First-principles data

Q: What does a model fitted to full electron-phonon transport (PBEsol, on bands fitted to HSE06's, with spin-orbit coupling) give for RhSbSe (P213) (remark: not converged)?
A: The maximum p-type power factor (direction-averaged, from a model fitted to full matrix elements) is 52 μW/(cm K²).

Q: What does r2SCAN meta-GGA give for Sc4AsS3 (I4/mmm)?
A: The modulus of rigidity is 62 GPa and the Young's modulus of elasticity is 154 GPa.

Q: What does HSE06+D3 give for Tl2Te3O7 (P-1) (temperature: 300)?
A: The largest principal value of the lattice thermal conductivity tensor at 300 K (HSE06, phonon BTE) is 1.09 W/m-K, the mean lattice contribution to the thermal conductivity at 300 K with all elements monoisotopic (Boltzmann equation, HSE06) is 0.81 W/m-K, the relative contribution of four-phonon processes to the scattering of heat-carrying modes at 300 K, from the Boltzmann transport equation with HSE06 is 16.8 %, the phonon MFP at 50% of cumulative κ_L at 300 K from the HSE06 Boltzmann transport equation is 3.2 nm, the BTE-calculated a-axis lattice thermal conductivity κ_L at T = 300 K at the HSE06 level is 1.06 W/m-K and the κ_ph,b (300 K, HSE06 BTE) is 0.80 W/m-K.

Q: What does Boltzmann equation in the hybrid HSE06, with Ge's mass set to 207.2 give for MnLi₄GeO₆ (C2, no. 5) (temperature: 300, mass of: Ge, mass: 207.2) (remark: without scattering by spins)?
A: The orientationally averaged κ_ph at T = 300 K from the BTE with HSE06 force constants and an artificial mass for one element is 5.40 W/m-K, the lattice thermal conductivity along the most conductive direction at 300 K from the Boltzmann transport equation (HSE06, atomic mass of one element changed) is 6.41 W/m-K, the smallest eigenvalue of κ_lat (HSE06, phonon BTE, T = 300 K, one element's mass altered) is 3.73 W/m-K, the ratio of maximum to minimum directional lattice thermal conductivity at 300 K from the Boltzmann transport equation with HSE06 and a modified atomic mass for one element is 1.72, the HSE06-BTE mean phonon thermal conductivity κ_ph at 300 K with no isotope disorder and the mass of one element substituted is 5.55 W/m-K and the κ_L along a at 300 K (HSE06 BTE, one element's mass changed) is 6.39 W/m-K.

Q: What does r2SCAN, intrinsic part, bands filled at 300 K give for AlCr₈Ta₃ (P3m1, no. 156)?
A: The r2SCAN spin Hall conductivity with spin polarization parallel to the spin current is 78 ħ/e S/cm and the σ_SH (r2SCAN) is -206 ħ/e S/cm.

Q: What does r2SCAN+rVV10 give for TmCs₃S₃ (C2/m, no. 12)?
A: The D_calc is 4.04 g/cm^3 and the signed distance to the hull of all other phases (positive above) is 49 meV/atom.

Task: estimate the HSE06 hybrid DFT result for PbTlLiO₄ (Imma, no. 74).
Answer: E_form -0.96 eV/atom

Q: What does G0W0 from r2SCAN give for TiCu3 (Pmmn)?
A: The G0W0 electron lifetime at 2 eV is 2.8 fs, the inelastic mean free path (IMFP) of 2 eV electrons from G₀W₀ is 0.8 nm, the inelastic mean free path (IMFP) of 5 eV electrons from G₀W₀ is 0.69 nm, the quasihole lifetime at 2 eV from one-shot GW is 9.5 fs and the hot-hole inelastic mean free path λ_h at 2 eV from one-shot GW is 2.0 nm.

Q: What does r2SCAN+rVV10 give for NbTe₂ (P-6m2, no. 187) (remark: the magnetic order is undecided)?
A: The magnetic moment per atom is 0.14 μB/atom.

Task: estimate the r2SCAN meta-GGA result for Ta3Sn (Pm-3n).
Answer: magnetic moment per atom 0.00 μB/atom

Task: estimate the r2SCAN+rVV10 result for double perovskite AgCs₂AsCl₆ (1 1 1).
Answer: VBM depth below vacuum 5.16 eV

Task: estimate the r2SCAN meta-GGA result for AlMn₂C (P6₃/mmc, no. 194).
Answer: magnetic moment per atom 0.00 μB/atom

Q: What does r2SCAN meta-GGA give for Hg₆Pr (P4/mmm, no. 123)?
A: The volume is 26.1 Å³ per atom.

Task: estimate the r2SCAN meta-GGA result for the (100) surface of SrMo2O2(P2O7)2 (P21/c).
Answer: VBM depth below vacuum 7.45 eV

In the lab, BiSrO2I (Cmcm) shows a volume of 22.80 Å³/atom (diffraction).
Q: What does r2SCAN+rVV10 give for BiSrO₂I (Cmcm, no. 63)?
A: The volume is 22.7 Å³ per atom.

Task: estimate the fully quasi-harmonic phonons in HSE06 (with r2SCAN's k-mesh correction) result for AlSiCN (P3m1, no. 156).
Answer: full-QHA orientation-averaged linear expansion coefficient α_L at 300 K with the HSE06 hybrid functional 2.6 ×10⁻⁶ K⁻¹

Task: estimate the r2SCAN, with independent particles result for Ni15Zn4Sb (P4/mmm).
Answer: k_film(193 nm) 1.83 and refractive index n of the film at 193 nm 1.38

Task: estimate the r2SCAN+rVV10 result for LaBiSe3 (Cmcm).
Answer: κ_L along a at 300 K (BTE, r2SCAN) 1.57 W/m-K, κ_L along b at 300 K (r2SCAN, phonon BTE) 0.95 W/m-K, lattice thermal conductivity κ_L in the c direction at 300 K from the phonon BTE with the r2SCAN functional 0.93 W/m-K, κ-weighted median phonon MFP (r2SCAN, BTE, 300 K) 6.4 nm, r2SCAN-BTE orientationally averaged lattice thermal conductivity at 300 K in the isotopically pure limit 1.15 W/m-K and proportion of heat-carrying phonon scattering due to four-phonon interactions in an r2SCAN BTE calculation at 300 K 11.0 %

Task: estimate the r2SCAN meta-GGA result for the (321) surface of Hf2Ge (I4/mcm).
Answer: γ_surf 2.28 J m⁻²

Q: What does r2SCAN meta-GGA give for La₄B₂N₅ (C2/m, no. 12)?
A: The volume is 15.0 Å³ per atom.

As measured, Rh2Ca (Fd-3m) has an electron–phonon coupling constant of 0.63 (polycrystal, by McMillan's formula, McMillan equation).
Q: What does linear response in PBEsol give for Rh₂Ca (Fd-3m, no. 227)?
A: The electron-phonon coupling constant λ is 1.57.

Q: What does r2SCAN+rVV10, from the optical spectrum give for LaRhIn2 (Cmcm)?
A: The Drude plasma frequency is 3.77 eV.

Q: What does GGA-PBEsol give for Ga2Te3 (Cc)?
A: The modulus of rigidity is 18 GPa and the Young's modulus of elasticity is 44 GPa.

Q: What does a model fitted to full electron-phonon transport (PBEsol, on bands fitted to HSE06's, with spin-orbit coupling) give for ordered Cd₀.₅Zn₀.₅Te (I-42d, no. 122) (carriers: electrons)?
A: The maximum power factor S²σ with electrons as carriers is 9.3 μW/(cm K²).

Q: What does HSE06 hybrid DFT give for ordered BeTe₀.₆Se₀.₄ (C2, no. 5)?
A: The calculated min. direct gap is 3.27 eV.

Q: What does r2SCAN meta-GGA give for SnMgSr (Pnma, no. 62)?
A: The volume-normalized absorption cross-section of a small spherical particle in water, averaged over λ = 400–700 nm is 10.3 μm² per μm³.

Task: estimate the r2SCAN+rVV10 result for LiSn4Se8 (F-43m).
Answer: mean linear thermal expansion coefficient at 300 K within the full quasi-harmonic approximation (r2SCAN) 13.7 ×10⁻⁶ K⁻¹, degree of cancellation of the positive thermal expansivity contribution by negative-γ phonon modes at T = 300 K (r2SCAN meta-GGA) 2 % and Young's modulus times the square of the dispersion-corrected r2SCAN mean linear thermal expansion coefficient at 300 K 7.9 J/(m³ K²)

Task: estimate the Boltzmann equation in r2SCAN result for OsPrBa₂O₆ (C2/m, no. 12) (remark: without scattering by spins).
Answer: κ_L,max/κ_L,min at 300 K (r2SCAN, BTE) 1.12, worst-direction phonon thermal conductivity k_ph at 300 K (Boltzmann transport, r2SCAN) 1.75 W/m-K and avg. lattice thermal conductivity (LTC) at 300 K with the r2SCAN meta-GGA 1.86 W/m-K

Task: estimate the r2SCAN meta-GGA result for NiHfSi (0 1 3) (Pnma, no. 62) (spin-unpolarized).
Answer: γ_surf 2.33 J m⁻²

Q: What does r2SCAN+rVV10 give for WHfSi (1 1 2) (Pnma, no. 62)?
A: The γ_surf is 2.85 J m⁻².

Task: estimate the G0W0 from r2SCAN result for Ba(OH)I (Pnma).
Answer: fast impact-ionisation onset E_onset (electrons, G0W0) 8.85 eV, calculated E_g (G0W0, as used in the ionization rates) 6.35 eV, hole energy at the onset of rapid impact ionization from G₀W₀ 10.5 eV and hot-electron lifetime 15 eV above the conduction band edge (G0W0) 0.85 fs

Q: What does r2SCAN meta-GGA give for MnFeGa (Pnma)?
A: The D_calc is 7.57 g/cm^3, the signed distance to the hull of all other phases (positive above) is 13 meV/atom, the E_coh is 3.74 eV/atom and the DOS at E_F is 0.40 per eV per atom.